First-principles data

When Lu2TeS (R3m) is calculated with optB88-vdW, the compression modulus is 83 GPa. When Ti2Cu2WRu3 (P4mm) is calculated with DFT-HSE06, the compression modulus is 215 GPa. When Nb8Al (I4/mmm) (lattice fixed to that of Nb8In) is calculated with PET-OMAD-S (machine-learned potential), the compression modulus is 130 GPa. We ran HSEsol on YNb2Al4 (I4/mmm) and found that its compression modulus is 127 GPa. When Ag7In (Fm-3m) is calculated with DFT-PBEsol, the compression modulus is 113 GPa. When RbGaBiH (P3m1) is calculated with optB88-vdW, the compression modulus is 23 GPa. We ran PET-OMAD-S (machine-learned potential) on Ag12In3Sn (Im-3m) and found that its compression modulus is 98 GPa. When B2 PuS is calculated with SevenNet-l3i5 (machine-learned potential), the compression modulus is 46 GPa. When PuS (Fm-3m) is measured, the bulk modulus is 119 GPa. When MgSn2Sb2 (R-3m) is calculated with DFT-PBEsol, the compression modulus is 47 GPa. We ran SevenNet-l3i5 (machine-learned potential) on ZnSc2Zr (P4/mmm) and found that its compression modulus is 63 GPa. When ScRh4Ga3 (R-3m) is calculated with DFT-r2SCAN, the compression modulus is 195 GPa. When Ti2ScN (R-3m) (lattice fixed to that of Ti2GaN) is calculated with DFT-HSE06, the compression modulus is 209 GPa. We ran DFT-PBEsol on Sr4SSe3 (Cmmm) and found that its compression modulus is 47 GPa. We ran SevenNet-l3i5 (machine-learned potential) on VRhPd6 (P4/mmm) and found that its compression modulus is 173 GPa. We ran SevenNet-l3i5 (machine-learned potential) on Ga2Al4As5P (P3m1) and found that its compression modulus is 66 GPa. When SnSi4 (I41/amd) is calculated with DFT-PBEsol, the compression modulus is 79 GPa. When K2NiF4-type Ca2SiO4 is calculated with DFT (LDA), the compression modulus is 184 GPa. In experiments on Ca2SiO4 (P21/c), the bulk modulus is 103 GPa (powder). When AuS (P2_1/c) is calculated with DFT (LDA) (remark: doubtful: it relaxed to a cell whose proportions differ from the given one's by over 8%), the compression modulus is 75 GPa. When ZrTlAl2 (P4/mmm) is calculated with DFT-HSE06, the compression modulus is 91 GPa. When Ti3Fe2Pd (P4/mmm) is calculated with PET-OMat-S (machine-learned potential), the compression modulus is 168 GPa. We ran PET-OMat-S (machine-learned potential) on Ag3NbS3Se (R3m) and found that its compression modulus is 24 GPa. We ran DFT-r2SCAN on CsVCl6 (F-43m) and found that its compression modulus is 7 GPa. When SiSe2 (I-42d) is calculated with PET-MAD-S 1.6+D3(BJ) (machine-learned potential), the compression modulus is 29 GPa. We ran DFT (LDA) on Be2Ge (Fm-3m) and found that its compression modulus is 103 GPa.